Simulation summary

ZnNi2F6 (P-31m) was studied in r2SCAN+rVV10, where its calculated electronic band gap equals 3.29 eV.

Within HSE06, Na2CdSn (P63/mmc) is found to have a calculated electronic band gap of 0.00 eV.

Ba2PI (R-3m) was studied in HSE06, where its calculated electronic band gap equals 2.01 eV.

Within r2SCAN, Li3OF (R-3m) is found to have a calculated electronic band gap of 5.59 eV.

Within HSE06, Ba5N2F4 (P3m1) is found to have a calculated electronic band gap of 1.68 eV.

Measurements on SrSiN2 (P21/c) find an optical gap of 4.2 eV (roughly, at an unstated temperature). Within HSE06, SrSiN2 (I-42d) is found to have a calculated electronic band gap of 4.64 eV.

trigonal sodium lithium sulfate was studied in r2SCAN, where its calculated electronic band gap equals 6.51 eV.

PdPtI4 (P42/m) was studied in HSE06, where its calculated electronic band gap equals 1.08 eV.

Ti2CrH6 (Fm-3m) was studied in r2SCAN, where its calculated electronic band gap equals 0.00 eV.

Ca3Ga2N4 (C2/c) was studied in HSE06, where its calculated electronic band gap equals 3.18 eV.

Within r2SCANh, LaCuS2 (P21/c) is found to have a calculated electronic band gap of 2.20 eV.

Within HSE06, BaZrSe3 (Cmc21) is found to have a calculated electronic band gap of 0.12 eV.

Sr2HfGeO6 (C2/m) was studied in DD-r2SCANH with spin-orbit coupling, where its calculated electronic band gap equals 7.69 eV.

thallic fluoride (TlF3) (R-3c) was studied in HSE06, where its calculated electronic band gap equals 3.52 eV.

Within HSE06, CdSbAsO6 (P312) is found to have a calculated electronic band gap of 3.69 eV.

Within r2SCAN, W4Os3B3 (P63mc) (nonmagnetic calculation) is found to have a calculated electronic band gap of 0.00 eV.

stannous hydrogen phosphate (SnHPO4) (P21/c) was studied in r2SCAN+rVV10, where its calculated electronic band gap equals 3.71 eV.

Within HSE06, LuO(SH) (P4/nmm) is found to have a calculated electronic band gap of 4.03 eV.

Within DD-r2SCANH, Li7N2Cl (R-3m) is found to have a calculated electronic band gap of 3.40 eV.

Within r2SCAN+U, Ba2Fe2O5 (Pbam) is found to have a calculated electronic band gap of 2.59 eV.

Measurements on Sr2Sb2O7 (Imma) find a band gap of 3.86 eV. strontium pyroantimonate weberite was studied in HSE06, where its calculated electronic band gap equals 3.41 eV.

Within HSE06, lutetium oxide bromide (LuOBr) (P4/nmm) is found to have a calculated electronic band gap of 5.49 eV.

potassium tetrafluoroargentate(II) (K2AgF4) (P21/c) was studied in HSE06, where its calculated electronic band gap equals 3.00 eV.

ReCoOsIr7 (P4/nmm) was studied in r2SCAN, where its calculated electronic band gap equals 0.00 eV.

Within r2SCAN, CsThTa2N5 (P4/mmm) is found to have a calculated electronic band gap of 0.00 eV.

NaAlSe2 (I4/mcm) was studied in HSEsol, where its calculated electronic band gap equals 3.26 eV.

PbBi2O4Br2 (C2/c) was studied in r2SCAN+rVV10, where its calculated electronic band gap equals 0.13 eV.

NaFeCrO4 (Pc) was studied in r2SCAN+U, where its calculated electronic band gap equals 0.86 eV.

Within evGW0, SrCa2F6 (Immm) is found to have a calculated electronic band gap of 11.56 eV.

Sr2TaVO6 (P4/mbm) was studied in r2SCAN+U, where its calculated electronic band gap equals 0.60 eV.

Within HSE06, K3SbSe3 (R3m) is found to have a calculated electronic band gap of 2.96 eV.

dilithium sulfide (Li2S) (P63/mmc) was studied in HSE06, where its calculated electronic band gap equals 4.67 eV.